Computed values

Compound; Space group; System; Theory; Remark; Result; experiment
HfZrMo2N4; P2/m; -; GGA-PBEsol; without LO-TO splitting; top zone-centre optical mode 603 cm⁻¹; -
red zinc diphosphide; -; (001) plane strained biaxially by +3%; HSE06 hybrid DFT; -; calculated bandgap 2.02 eV; unstrained ZnP2 (P41212): band gap 2.21 eV (optical spectra)
Au4Cu3; I4/mmm, tetragonal; -; GGA-PBEsol; -; lowest optical-branch frequency at the BZ center (negative for an imaginary mode) 51.39 cm⁻¹; -
CdSiO3; Ibam; -; GGA-PBEsol; without LO-TO splitting; top zone-centre optical mode 971 cm⁻¹; -
La2AgC; R-3m, rhombohedral; -; HISS; -; "N(E) within ~0.2 eV of E_F 0.700 states/eV per atom; mean Fermi speed 3.476 10⁵ m/s"; -
HfSi2Ge3N8; C2/m, monoclinic; -; GGA-PBEsol; -; "longitudinal acoustic velocity (polycrystalline average) 8.084 km/s; polycrystalline transverse sound velocity 4.798 km/s; Debye temperature from elastic constants 734.5 K"; -
NbWRu6Si4; I4/mmm, tetragonal; -; GGA-PBEsol; -; bulk modulus 284 GPa; -
ordered Al0.5In1.5SnS; C2, monoclinic; -; GGA-PBEsol; -; N(E) within ~0.2 eV of E_F 0.060 states/eV per atom; -
ScZrRuZn; F-43m, cubic; -; PBEsol+DMFT; -; calculated bandgap 0.00 eV; -
Ca3S2Te; P-3m1, trigonal; (0001) plane strained biaxially by -0.75%; r2SCAN meta-GGA; -; mean atomic volume 25.8 Å³/atom; -
YScAlN3; P3m1; +2% uniaxial strain along [0001]; HSE06 hybrid DFT; -; calculated lowest direct band-gap energy E_dir 2.555 eV; -
K5AuP2; R-3m, rhombohedral; -; DFT-LDA; doubtful: it includes the strain energy of another functional's geometry; formation energy from the elements -0.44 eV per atom; -
Ti3Mo2Si2C7; R3m; -0.75% biaxial strain in the (0001) plane; HSE06 hybrid DFT; -; mean atomic volume 11.9 Å³/atom; -
ordered CdS0.125Se0.875; P3m1, trigonal; -; PET-OMAD-S (machine-learned potential); -; "lattice thermal conductivity at 300 K, averaged over x, y and z 5.721 W m⁻¹ K⁻¹; in-plane (⊥ c) lattice thermal conductivity at 300 K 5.824 W m⁻¹ K⁻¹; c-axis lattice thermal conductivity at 300 K 5.514 W m⁻¹ K⁻¹; average lattice thermal conductivity of the isotopically pure crystal at 300 K 5.839 W m⁻¹ K⁻¹"; -
CsLuO2; P6_3/mmc, hexagonal; -; HSE06 hybrid DFT; -; calculated bandgap 4.02 eV; -
TiRh5; Cmmm, orthorhombic; -; HISS; -; calculated bandgap 0.00 eV; -
ordered Mg0.25Cd0.5Zn0.25Te; I-4, tetragonal; -; GGA-PBEsol; -; formation energy from the elements -0.49 eV per atom; -
Hf2CN; Pnnm, orthorhombic; -; GGA-PBEsol; -; resistivity ρ at 300 K 33.0 μΩ·cm; -
B4N2PAs; P3m1, trigonal; -; HSE06 hybrid DFT; -; mean atomic volume 9.1 Å³/atom; -
ordered AgIn0.5Al0.5Se0.5S1.5; P1, triclinic; -; TASK; -; CBM effective mass 0.25 m0; -
Cu3Au-type MnNi3; -; uniaxially strained by +2% along [110], zero transverse strain; GGA-PBEsol; without LO-TO splitting; top zone-centre optical mode 291 cm⁻¹; -
MnCo2Ga3; P4/mmm, tetragonal; (110) plane strained biaxially by -3.6%; PET-OMat-S (machine-learned potential); -; lowest optical-branch frequency at the BZ center (negative for an imaginary mode) 94.69 cm⁻¹; -
ZrPd2Au; I4/mmm; at 5 GPa; HSE06 hybrid DFT; -; mean atomic volume 16.2 Å³/atom; -
ordered In0.5Ga0.25Al0.25Sb0.75As0.25; P1, triclinic; -; MACE-MPA-0 (machine-learned potential); -; bulk modulus 47 GPa; -